First-principles data

Crystal  Space group  Case  Functional  Result  lab value
Ga5AlN6  P31m  -  DFT-PBE  lowest ω<sub>opt</sub>(Γ) (< 0 if imaginary) 144.2 1/cm; direction-averaged optical dielectric constant 5.662; polarization-averaged long-wavelength refractive index 2.379; birefringence (n<sub>e</sub> − n<sub>o</sub>) 0.039  -
orthorhombic YAlO<sub>3</sub>  -  -  DFT-PBEsol  total energy with respect to the R32 structure -250.5 meV/atom  -
PtS2  P-3m1  -  PBE+D3(BJ)  calculated density 8.316 g/cc; nearest-neighbor distance averaged over all atoms 2.392 Å; a-axis lattice constant 3.579 Å; c-axis length 4.664 Å; mean S-site bond distance (CN = 3) 2.392 Å  density = 7.85 g/cm³ (hexagonal, 298 K), a = 3.54, c = 5.02 Å (CdI2 type (C6))
monoclinic Au<sub>4</sub>Ag  C2/m, #12  +1.5% uniaxial strain along [010]  PET-OMAD-S (machine-learned potential)  ΔE vs. the undeformed cell 0.894 meV/atom; axial stress under uniaxial loading (tensile positive) 1.046 GPa  -
ZnTe  -  +0.5% biaxial strain in the (110) plane  PET-OMat-S (machine-learned potential)  V/N 29.7 Å³/atom  unstrained ZnTe (F-43m): volume = 28.22 Å³/atom (diffraction)
cubic Sr<sub>2</sub>CrSnO<sub>6</sub>  Fm-3m, #225  -  DFT-r2SCAN  a-axis lattice constant 7.898 Å; calculated density 5.958 g/cc; nearest-neighbor distance averaged over all atoms 2.103 Å  -
hexagonal Pd<sub>6</sub>GeSi<sub>2</sub>  P-6, #174  +3% biaxial strain in the (0001) plane  DFT-PBE  ΔE vs. the undeformed cell 7.904 meV/atom; direction-averaged in-plane stress σ<sub>ip</sub> (positive for tension) 2.770 GPa  -
Li2CdPb  Fm-3m  -  DFT-r2SCAN  lowest ω<sub>opt</sub>(Γ) (< 0 if imaginary) 67.59 1/cm  -
trigonal Sc<sub>2</sub>VN<sub>3</sub>  P-3m1, #164  +3.6% uniaxial strain along [11-20]  DFT (LDA)  a-axis lattice constant 3.039 Å; c-axis length 7.379 Å; calculated density 5.038 g/cc; nearest-neighbor distance averaged over all atoms 2.109 Å; smallest first-neighbour distance of nitrogen 2.052 Å; longest N bond length in the first coordination shell 2.207 Å  -
monoclinic ZnGeO<sub>3</sub>  C2/c, #15  -  DFT (LDA)  calculated minimum direct band gap 2.250 eV  -
GaAlO3  Cm  -  DFT-PBEsol  hole conductivity effective mass (directional harmonic mean) 3.362 m_0  -
tetragonal Ba<sub>3</sub>Mg<sub>2</sub>Bi<sub>3</sub>  P-4m2, #115  -  PET-OMAD-S (machine-learned potential)  formation energy from the elements -0.50 eV per atom  -